ScInN2 (space group No. 166) (biaxial ε∥ = -3.6%, (0001) plane) was studied in LDA, where its atomic volume equals 11.1 A^3/atom.
Within r²SCAN, rock-salt vanadium(IV) carbide is found to have a ρ of 5.856 g cm⁻³, a mean nearest-neighbour (NN) spacing of 2.074 Å, a cell parameter a of 4.149 Å and a mean distance d_avg of the 6 nearest atoms from the C site of 2.074 Å. Experimentally, it has a density of 5.71 g/cm³ (cubic, theoretical density) and a = 4.18 Å (NaCl type).
Within LDA, Sr3CrN3 (space group P63/m) (at 5 GPa) is found to have an atomic volume of 17.2 A^3/atom.
Within GGA-PBEsol, hexagonal perovskite rubidium nickel trichloride is found to have a maximum atom-resolved spin moment of 1.423 μB. In the lab, RbNiCl3 (P63/mmc) shows an ordered moment of 1.6 μB (for Ni, extrapolated to 0 K).
Within GGA-PBE, Sn5Pb7Si4 (space group P3m1) is found to have a DOS near EF (about ±0.4 eV) of 0.295 states/eV per atom.
Within SCAN, MnCdO2 (space group No. 123) (in the MgCdO2 lattice) is found to have a DOS near EF (about ±0.2 eV) of 0.052 states/eV per atom, a spin polarization ratio near the Fermi energy of 87.69 % and a maximum atom-resolved spin moment of 4.570 μB.
Li2Pb2Mg2O5 (space group No. 164) was studied in GGA-PBE, where its ΔHf equals -1.71 eV/atom.
Within PW91, epsilon-Ag3Sn ((010)-plane biaxial strain: +2.4%, cell clamped out of plane) is found to have a DOS near EF (about ±0.2 eV) of 0.290 states/eV per atom.
Within LAK, Ge3Si (space group P3m1) is found to have an atomic volume of 23.2 A^3/atom.
SiO2 (space group Fd-3m) (-2.4% uniaxial strain along [111]) was studied in non-SCC DFTB (tight binding), where its E_strain equals 6.222 meV atom⁻¹ and its axial stress under uniaxial loading (tensile positive) equals -5.077 GPa.
MgZn4O5 (space group No. 160) (biaxial ε∥ = +1%, (0001) plane) was studied in PBEsol+D3(BJ), where its average electron effective mass equals 0.17 m0.
MnSiCO (space group No. 8) (biaxial ε∥ = -1.5%, (001) plane) was studied in revTPSS, where its net magnetization equals 0.00 Bohr magnetons per atom.
Within PBEsol+SOC, PbSnSe2 (space group No. 166) is found to have an atomic volume of 27.2 A^3/atom.
Within r²SCAN, MgZnO2 (space group No. 59) (ε_[001] = +1.2%, uniaxial) is found to have an average electron effective mass of 0.29 m0.
Within GW (G0W0 from PBE), GaBN2 (space group No. 25) (at 4.5 gigapascals) is found to have a theoretical band gap Eg of 3.53 eV.
Within GGA-PBEsol, Sr2HfTiO6 (space group No. 25) (remark: without LO-TO splitting) is found to have a top zone-centre optical mode of 781 cm^-1.
Zr2Ge2TeO (space group No. 99) was studied in GGA-PBE (remark: without LO-TO splitting), where its top zone-centre optical mode equals 320 cm^-1.
germanane (germanium monohydride) (space group No. 164) was studied in GW (G0W0 from PBE), where its theoretical band gap Eg equals 1.97 eV.
Within GGA-PBEsol, IrCuAl2 (space group No. 67) is found to have a DOS near EF (about ±0.2 eV) of 0.080 states/eV per atom.
Within PET-OMat-S (machine-learned potential), PbGe4Se2Te3 (space group No. 107) (remark: without LO-TO splitting) is found to have a top zone-centre optical mode of 200 cm^-1.
TaNb2WC4 (space group No. 25) (biaxial ε∥ = +1.5%, (001) plane) was studied in GGA-PBEsol, where its cell parameter a equals 2.892 Å, its lattice parameter b equals 3.029 Å, its unit-cell edge length c equals 10.29 Å, its ρ equals 11.03 g cm⁻³, its mean nearest-neighbour (NN) spacing equals 2.242 Å and its d_min(C–first shell) equals 2.186 Å.
V2B3 (space group Cmcm) (+4.5% shear strain between [001] and [010]) was studied in GGA-PBE, where its DOS near EF (about ±0.2 eV) equals 0.405 states/eV per atom, its E_strain equals 13.16 meV atom⁻¹ and its stress in shear equals 11.22 GPa.
titanium(IV) oxide (space group No. 62) (biaxial ε∥ = +1.5%, (010) plane) was studied in MACE-MPA-0 (machine-learned potential) (remark: doubtful), where its atomic volume equals 17.6 A^3/atom. When unstrained TiO2 (P42/mnm) is measured, the volume is 10.39 Å³/atom (diffraction).
PbSi2N4 (space group No. 11) was studied in GFN1-xTB (tight binding) (remark: without LO-TO splitting), where its top zone-centre optical mode equals 930 cm^-1.